Computed values

WC-type NbN
functional: r2SCAN meta-GGA
lattice parameter a: 2.953 Å
cell parameter along the c axis: 2.876 Å
experimental value: a = 2.94, c = 2.79 Å (diffraction)

Ti2InN3 (space group P-3m1)
functional: DFT (PBEsol)
lattice parameter a: 3.065 Å
cell parameter along the c axis: 7.652 Å
theoretical density: 6.738 g/cm^3
average nearest-neighbour interatomic distance: 2.154 Å
shortest interatomic distance: 2.101 Å

ZrSiC2 (space group P3m1), Nb_{Zr} center (site 1 of 3), x_Nb = 8.33%
functional: DFT (PBE)
lattice parameter a: 3.316 Å
cell parameter along the c axis: 16.82 Å
⟨d⟩ from the doped site to its 4 NNs: 2.057 Å
lattice volume change on a per-atom basis: -0.593 %

Ge3Si (space group Cm)
functional: DFT (PBE)
lattice parameter a: 6.952 Å
unit-cell edge length b: 4.015 Å
cell parameter along the c axis: 6.952 Å
theoretical density: 4.464 g/cm^3
average nearest-neighbour interatomic distance: 2.441 Å
mean interatomic distance between germanium and its 4 nearest neighbouring atoms: 2.464 Å

NbCo2 (space group R-3m), (111) biaxial strain, ε∥ = +0.5%
functional: DFT (PBEsol)
lattice parameter a: 4.716 Å
cell parameter along the c axis: 11.45 Å

TiZr5N6 (space group P-6m2)
functional: r2SCAN meta-GGA
lattice parameter a: 3.149 Å
cell parameter along the c axis: 16.30 Å

BiSb (space group R3m)
functional: DFT-LDA
lattice parameter a: 4.411 Å
cell parameter along the c axis: 11.27 Å
theoretical density: 8.681 g/cm^3
average nearest-neighbour interatomic distance: 2.989 Å
shortest interatomic distance: 2.989 Å
experimental value: BiSb (R-3m): density = 8.392 g/cm³ (284.15 K, specific gravity of Bi-Sb alloy)

ordered Ga0.2Al0.8Sb (space group Imm2)
functional: r2SCAN meta-GGA
lattice parameter a: 4.372 Å
unit-cell edge length b: 21.81 Å
cell parameter along the c axis: 6.157 Å
theoretical density: 4.449 g/cm^3
average nearest-neighbour interatomic distance: 2.668 Å
shortest interatomic distance: 2.660 Å

In5GaN6 (space group Pmm2)
functional: DFT (PBE)
lattice parameter a: 3.502 Å
unit-cell edge length b: 10.56 Å
cell parameter along the c axis: 4.965 Å

TiSnS4 (space group P-3m1), (0001) biaxial strain, ε∥ = -1.2%
functional: PBE+D3(BJ)
lattice parameter a: 3.488 Å
cell parameter along the c axis: 11.45 Å

ordered In0.5Al0.5N (space group P3m1)
functional: DFT (PBEsol)
lattice parameter a: 3.316 Å
cell parameter along the c axis: 10.85 Å
theoretical density: 5.460 g/cm^3
average nearest-neighbour interatomic distance: 1.974 Å
shortest interatomic distance: 1.877 Å

thortveitite-type Sc2Si2O7
functional: DFT (PBEsol)
lattice parameter a: 6.482 Å
unit-cell edge length b: 8.489 Å
cell parameter along the c axis: 4.697 Å
experimental value: a = 6.503, b = 8.498, c = 4.682 Å (structure refinement, on the paper's own axes)

ordered W0.4Mo0.6S0.6Se1.4 (space group Cm)
functional: r²SCAN+D3(BJ)
lattice parameter a: 12.99 Å
unit-cell edge length b: 3.262 Å
cell parameter along the c axis: 14.72 Å
theoretical density: 7.310 g/cm^3
average nearest-neighbour interatomic distance: 2.465 Å
conventional unit cell angle β: 108.2 deg

MgZn5O6 (space group P31m)
functional: DFT (PBEsol)
lattice parameter a: 5.609 Å
cell parameter along the c axis: 5.201 Å
theoretical density: 5.241 g/cm^3
average nearest-neighbour interatomic distance: 1.970 Å
shortest interatomic distance: 1.966 Å

Th8Cd3Cu (space group P422)
functional: r2SCAN meta-GGA
lattice parameter a: 7.818 Å
cell parameter along the c axis: 5.629 Å

HCdOCl (space group P6_3mc)
functional: r2SCAN meta-GGA
lattice parameter a: 3.687 Å
cell parameter along the c axis: 10.27 Å
experimental value: a = 3.665, c = 10.23 Å (diffraction)